We ran r2SCAN on F12 Ni3 Rb2 Ti1 (space group R-3m) and found that its net magnetic moment μ is 0.11 μ_B/atom.

We ran PBEsol on Fe2 Mn1 Ni5 Pd4 (space group Pmm2) ((001) plane strained biaxially by +2%) and found that its d_max from Ni to its first coordination shell is 2.679 angstrom and its strain along the (001) plane normal is -2.293 %.

When InGaPSb (space group Pmm2) is calculated with PBE+D2 (remark: doubtful: it includes the strain energy of another functional's geometry), the E_f is -0.02 eV atom⁻¹.

When Br1 Lu1 P1 Sn1 (space group R3m) (-1.5% strain applied along the [0001] axis) is calculated with PBE, the density of electronic states g(E) within roughly 0.2 eV on either side of the Fermi level is 0.590 states/eV per atom and the average electron speed at the Fermi level is 2.530 10⁵ m/s.

When a sheet of Ge1 Se2 (biaxial in-plane strain ε = +1.6%) is calculated with PBE, the density of electronic states g(E) within roughly 0.2 eV on either side of the Fermi level is 0.248 states/eV per atom.

We ran PBEsol on Fe1 Ni1 (space group P-6m2) (-2.4% strain along [1-100], no Poisson relaxation) (remark: doubtful) and found that its density of electronic states g(E) within roughly 0.2 eV on either side of the Fermi level is 0.904 states/eV per atom.

When Mo1 Si4 Ti1 (space group Amm2) is calculated with PBEsol, the density of electronic states g(E) within roughly 0.2 eV on either side of the Fermi level is 0.625 states/eV per atom.

When Pb1 Se2 Te2 Zn3 (space group Pm) is calculated with r2SCAN, the E_f is -0.56 eV atom⁻¹.

When TiNb2TaSi4 (space group Pmm2) is calculated with PBE, the atomic volume is 15.7 A^3/atom.

We ran PBE on O5 Sb1 Ta1 (space group P2/m) ((001) plane strained biaxially by +2.4%) and found that its E_strain is 17.90 meV per atom and its average in-plane stress (tensile positive) is 8.476 GPa.

We ran PBEsol on RbKPtI6 (space group F-43m) (+0.75% uniaxial strain along [111]) and found that its E_strain is 0.121 meV per atom and its applied uniaxial stress (σ > 0 for tension) is 0.142 GPa.

We ran PBE on defect chalcopyrite HgGa2S4 and found that its calculated density is 4.641 g/cm³, its mean nearest-neighbor separation is 2.366 angstrom, its a is 5.662 angstrom, its lattice constant c is 10.46 angstrom and its average of the 4 shortest interatomic distances from the Hg site is 2.591 angstrom. Experimentally, it has a density of 5 g/cm³ (defect chalcopyrite) and a = 5.49 Å.

When Cd2 Hg1 Te3 (space group P3m1) (shear strain of +1.5% between the [1-100] and [11-20] directions) is calculated with PBE0, the theoretical energy gap is 1.36 eV.

When In1 N1 P1 Sc1 (space group P3m1) ((0001) plane strained biaxially by +2.25%) is calculated with PET-OMAD-S (machine-learned potential), the atomic volume is 19.6 A^3/atom.

We ran WC on bcc V and found that its density of electronic states g(E) within roughly 0.2 eV on either side of the Fermi level is 1.796 states/eV per atom and its average electron speed at the Fermi level is 3.899 10⁵ m/s.

When ordered Sc0.5In0.5N (space group Pna21) is calculated with PET-OMAD-S (machine-learned potential), the E_f is -0.89 eV atom⁻¹.

When TlInS2-III ((11-20) plane strained biaxially by +1%) is calculated with PBEsol, the a is 3.847 angstrom, the lattice constant c is 14.79 angstrom, the calculated density is 6.780 g/cm³, the mean nearest-neighbor separation is 2.764 angstrom, the shortest bond length from In to its first coordination sphere is 2.634 angstrom and the d_max from In to its first coordination shell is 2.658 angstrom. When unstrained TlInS2 (P63/mmc) is measured, a = 3.83, c = 14.88 Å (X-ray diffraction).

When Fe1 Ga2 Te4 (space group P-42m) ((001) plane strained biaxially by -1%) is calculated with PBE, the density of electronic states g(E) within roughly 0.4 eV on either side of the Fermi level is 0.395 states/eV per atom, the largest atomic spin magnetic moment is 3.050 μ_B, the E_strain is 1.098 meV per atom and the average in-plane stress (tensile positive) is -0.530 GPa.

When B2NP (space group P-6m2) is calculated with HSE06@PBE, the theoretical minimum direct band gap is 0.804 eV.

When Cl1 P1 W1 (space group P-6m2) (at a pressure of 0.5 GPa) is calculated with PBE+D3(BJ), the a is 3.005 angstrom, the lattice constant c is 12.85 angstrom, the calculated density is 8.273 g/cm³, the mean nearest-neighbor separation is 2.501 angstrom, the shortest bond length from P to its first coordination sphere is 2.481 angstrom and the d_max from P to its first coordination shell is 2.481 angstrom.

When Ba2 O6 Sc1 Ta1 (space group Amm2) is calculated with PBEsol, the theoretical minimum direct band gap is 1.331 eV. In experiments on Ba2 O6 Sc1 Ta1 (Fm-3m), the band gap is 4.66 eV (powder, diffuse reflectance).

When zinc-blende GaN (at a pressure of 4.5 GPa) is calculated with PET-OMat-S (machine-learned potential) (remark: without LO-TO splitting), the highest Γ-point phonon frequency is 533 cm-1. Experimentally, GaN (F-43m) at ambient pressure has a highest zone-centre phonon of 552 cm⁻¹.

When Mg3 Pb1 S4 (space group R3m) (at a pressure of 2 GPa) is calculated with PBE, the a is 4.029 angstrom, the lattice constant c is 42.30 angstrom, the calculated density is 3.420 g/cm³, the mean nearest-neighbor separation is 2.483 angstrom, the shortest bond length from Pb to its first coordination sphere is 2.751 angstrom and the d_max from Pb to its first coordination shell is 3.013 angstrom.

We ran SCAN on SrBaZr2O6 (space group P4/mmm) (-0.75% uniaxial strain along [100]) and found that its theoretical minimum direct band gap is 4.044 eV.